Simulation summary

At the transition-state theory on optB88-vdW//r2SCAN+rVV10 level, the reaction MoOF4 → MoOF3* + F* at a full inhibitor layer of butanethiol (bound by BuSH → C4H9S* + ½ H2; 5.6 per nm²), less one molecule per cell, on clean TiN(100) surface (10 Pa gas pressure, 1.78 nm² cell) (remark: not checked against measurements; from a constrained structure, not a true saddle; the adsorbed precursor is ionized, so this holds only at about one per cell; the inhibitors move aside, over an unknown barrier; the reference layer relaxed to a lower form; the top may be a constrained point on the way into the layer; with estimated vibrations) shows an Ea(from adsorbed state, 400 °C) in the Arrhenius rate law of 0.11 eV, a log10 of the rate constant from the adsorbed state in s⁻¹ at 400 °C of 11.4 and a log10(forward TOF / s⁻¹) at 400 °C, without the back reaction of 4.1.

According to PBEsol on HSE06 geometries, Ge on Si's site next to interstitial O in beta-Si3N4 (space group P63/m) (charge -1, spin 1/2, about C1 symmetry, nucleus: Si with 1 O at 1.76 Å and 4 N at 1.77 to 1.90 Å, 1.76 Å from the atom with the most spin) (remark: this charge is never the stable one; the isotropic part lacks core polarization) has a Si-29 contact hyperfine constant of 23.5 MHz and a ²⁹Si anisotropic hyperfine parameter b (with A∥ = a + 2b) of -0.45 MHz.

According to r²SCAN, an O atom (bonded to 2 In, 1 Ga and 1 Zn; 2.45 Å from the defect) at an O vacancy (charge +2; the missing O was bonded to 2 In and 2 Ga; nearest metals Ga at 2.0 Å, Ga at 2.3 Å, In at 2.5 Å, In at 2.5 Å and Ga at 3.0 Å) in melt-quenched amorphous InGaZnO₄ (quench rate 3 K/ps) (remark: such values missed their lab check; a learned potential made the glass) has an oxygen-17 quadrupolar coupling C_Q of 2.40 MHz and an asymmetry parameter of the nuclear quadrupole interaction of 0.22.

According to RPBE, Ta (elemental tantalum) (space group Im3̄m, No. 229) has a crystal binding energy relative to isolated atoms of 7.48 eV/atom. In experiments on it, the cohesive energy is 185 kcal/mol, or 8.02 eV per atom (heat of atomization).

At the transition-state theory on r2SCAN+rVV10 level, the reaction MoCl5 → MoCl4* + Cl* at a full inhibitor layer of pyridine (bound by pyridine → C5H4N* + H*; 3.8 per nm²), less one molecule per cell, on clean (001) surface of C54-TiSi₂ (10 Pa gas pressure, 1.57 nm² cell) (remark: not checked against measurements; other bonds change too; the inhibitors move aside, over an unknown barrier; the slab has a lower form; with estimated vibrations) shows a log10 of the reverse rate constant in s⁻¹ at 400 °C of -0.3.

At the r2SCAN+rVV10 on rescaled PBEsol geometries level, (0001) cleavage through a layer of substitutional V on Co sites in Co (cobalt metal) (space group P6₃/mmc, No. 194) (4.78 V atoms/nm² (1 per 4 primitive surface cells), charge-neutral supercell, cleaved between atomic layers 1.98 Å apart) (remark: the same calculation in PBEsol missed its lab check) shows an E_seg per V atom (bulk → relaxed cleavage surface, negative values weaken cohesion) of 0.02 eV and a relaxed (W_sep − W_sep,pure)/W_sep,pure of 0.2 %.

According to r2SCAN+rVV10//PBE0-D3(BJ), the gas-phase reaction Al(C2H5)2I → Al(C2H5)2 + I (remark: not checked against measurements) has a ΔHr(T = 298 K) of 356.3 kJ/mol.

At the HSE06 ΔSCF on r2SCAN geometries level, an O atom (of a hydroxyl; neighbours Zn at 2.05 Å (which has 4 O), Zn at 2.06 Å (5 O), In at 2.18 Å (6 O); H at 0.999 Å; 1.0 Å from the defect) at interstitial H (charge -1; as a hydroxyl; nearest metals Zn at 2.4 Å, Zn at 2.5 Å, Zn at 2.5 Å, Ga at 2.7 Å and In at 2.8 Å) in amorphous In-Ga-Zn oxide (In:Ga:Zn = 5:1:6) (remark: a learned potential made the glass; it may ionize in a larger cell; metals trap two of the electrons, and in HSE06 such forms are almost never as stable as charge +1; includes a lasting rearrangement of the glass; without the cell's charged background, about 0.2 eV higher per unit of positive charge) shows an O 1s core-level binding energy shift relative to the O average in the defect-free film of 0.58 eV.

At the B2GP-PLYP-D3(BJ)//ωB97X-D3(BJ) level, the gas-phase dissociative ionization e⁻ + InMeI → InI⁺ + CH3 + 2 e⁻ (remark: not checked against measurements) shows a thermochemical threshold at 0 K of 9.30 eV.

At the LDA + Kubo-Greenwood on PBEsol geometries level, disorder due to antisite defects in Al-Re compound Al₆Re (space group Cmcm, No. 63) (LRO parameter 0.00, ordered = 1, random = 0, no phonons, orientation-averaged) (remark: not checked against measurements; the perfect host distorts too; the lattice partly rebuilt itself on relaxing; a cell changed shape, which a film might not allow; not fully relaxed) shows an electrical resistivity in the T → 0 limit of 139 uOhm cm.

At the a collision-limit estimate on PBE0-D3(BJ) level, the gas-phase reaction Ru(PF3)5 → Ru(PF3)4 + PF3 (remark: not checked against measurements) shows an upper bound on log10(k∞/s⁻¹) at 200 °C of -0.6, an upper bound on log10(k∞/s⁻¹) at 300 °C of 3.0 and an upper bound on log10(k∞/s⁻¹) at 400 °C of 5.5.

At the HSE06 level, an O vacancy with added N near the interface of monoclinic HfO2(001) on amorphous SiO2 (within monoclinic HfO₂, 0.2 Å away from interface no. 1) (remark: one site in one model) shows an integrated spin density in charge state +2 of 1 Bohr magnetons, a distance from the N atom to its nearest bonded neighbor, O, in the +2 charge state of 1.36 Å, an IAO partial charge on N (charge state +2) of -0.34 e and a Hirshfeld spin moment of the N atom carrying the most spin, charge state +2 of 0.64 Bohr magnetons.

According to scalar-relativistic PBE0, the Br + Br system (two neutral atoms in free space) (pair energy minus the sum of the isolated-atom energies, lowest state found) (remark: not checked against measurements) has a two-body interaction energy at 1.3 Å separation of 43.36 eV, a two-body interaction energy at 1.4 Å separation of 27.35 eV, a two-body interaction energy at 1.5 Å separation of 16.62 eV, a two-body interaction energy at 1.6 Å separation of 9.483 eV, a two-body interaction energy at 1.8 Å separation of 1.765 eV and a two-body interaction energy at 2 Å separation of -1.286 eV.

According to transition-state theory on ωB97M-V//r2SCAN+rVV10, the reaction H2O(g) → OH* + H* (dissociative adsorption; OH goes to the Si atom and H to the C atom) at an atom of a step's edge and a top atom bonded to it (bare Si and bare C) on stepped (0001̄) surface of 4H-SiC (bilayer step height), all other surface sites capped by H (2.62 nm² surface cell) (remark: r2SCAN+rVV10 missed its lab check on barriers) has a log rate (base 10, s⁻¹ per free site) with the gas at 1 Torr as the initial state, at 1350 °C of 4.7, a log rate (base 10, s⁻¹ per free site) with the gas at 1 Torr as the initial state, at 1600 °C of 4.5, a log10 k (s⁻¹) for barrier crossing from the adsorbed state, 1100 °C of 12.4, a log10 k (s⁻¹) for barrier crossing from the adsorbed state, 1350 °C of 12.5 and a log10 k (s⁻¹) for barrier crossing from the adsorbed state, 1600 °C of 12.5.

According to CCSD(T)//ωB97X-D3(BJ), the gas-phase dissociative ionization e⁻ + NbO(OH) → NbO⁺ + OH + 2 e⁻ (remark: not checked against measurements; some of this molecule's thresholds have a large triples correction) has a thermochemical threshold at 0 K of 11.85 eV.

According to PBEsol, ZnO in the NaCl (B1) structure containing 50% calcium on the metal sites (0 GPa, Zn₂₄Ca₂₄O₄₈ quasirandom supercell, single configuration) (remark: the same calculation in r2SCAN+rVV10 missed its lab check) has a ΔE relative to wurtzite of -11.3 meV per formula unit.

At the DD-r2SCAN level, Mo incorporated on the Hf sublattice in baddeleyite-type hafnium(IV) oxide (overall spin moment 1 μB when the defect charge is -3, 0 μB when it is -4, metastable arrangement when it is -3) (remark: one charge is never the lowest (negative U); such values missed their lab check) shows a Franck–Condon shift dFC in charge state -3, from the geometry of charge state -4 of 1.02 eV, a Huang–Rhys S of the final charge state -3 after a vertical transition at the geometry of charge state -4 of 33, an effective phonon energy ħΩ in charge state -3, along the -3/-4 configuration coordinate of 25 meV, a Franck–Condon shift dFC in charge state -4, from the geometry of charge state -3 of 0.97 eV, a Huang–Rhys S of the final charge state -4 after a vertical transition at the geometry of charge state -3 of 29 and an effective phonon energy ħΩ in charge state -4, along the -3/-4 configuration coordinate of 27 meV.

At the a collision-limit estimate on ωB97M-V//PBE0-D3(BJ) level, the gas-phase reaction CF3Cl → CF3 + Cl (remark: not checked against measurements) shows an upper bound on log10(k∞/s⁻¹) at 200 °C of -23.3, an upper bound on log10(k∞/s⁻¹) at 300 °C of -16.2 and an upper bound on log10(k∞/s⁻¹) at 400 °C of -11.3.

According to HSE06, interstitial Ti in wurtzite GaN (space group P63mc) (charge +1, spin 3/2, about C3v symmetry, nucleus: Ti with 6 N at 2.18 to 2.38 Å and 6 Ga at 2.34 to 2.56 Å, part of the defect and with the most spin) (remark: the ground state is unsure) has an integrated spin magnetization in the atom's Voronoi volume of 1.954 electrons, a l = 0 projected spin population in the atom's PAW sphere of 0.015 electrons, a p-projected spin magnetization within the atom's PAW sphere of 0.019 electrons and a d-projected spin magnetization within the atom's PAW sphere of 1.849 electrons.

At the LDA level, wurtzite ZnO with Mg on 4.17% of the cation sites (stress-free, one quasi-random Zn46Mg2O48 cell) (remark: not checked against measurements) shows a longitudinal sound velocity v33^D of 6.61 km/s.

According to LDA, antiparallel bilayer SnSe₂ with AbC AcB stacking (-2% equibiaxial strain, bottom-up stacking notation, uppercase anions) (remark: not checked against measurements) has a VB edge position relative to E_vac on the upper side of -5.797 eV and a CB edge position vs. top vacuum level of -5.414 eV.

According to ωB97M-V//ωB97X-D3(BJ), gaseous LuH3 (name: lutetium trihydride) has a cation relaxation energy (E_rearranged − E_neutral geometry) of -2.23 eV and an energy of the relaxed anion relative to the anion at the neutral geometry of -0.36 eV.

At the r²SCAN level, CaZn2 (space group Imma) (axes a < b < c) shows a cell parameter a of 4.539 Å, a b-axis length of 7.328 Å and a c lattice constant of 7.439 Å. Experimentally, it has a = 4.591, b = 7.337, c = 7.667 Å (on the paper's own axes).

At the transition-state theory on optB88-vdW//r2SCAN+rVV10 level, MoO2Cl2 adsorbed on (2×2) oxygen-covered Ru(0001) surface (¼ ML in threefold hcp sites) (10 Pa gas pressure, 1.01 nm² cell) (remark: not checked against measurements) shows a log10 θ_mol,eq (fractional, non-reactive) at 250 °C of 0.0.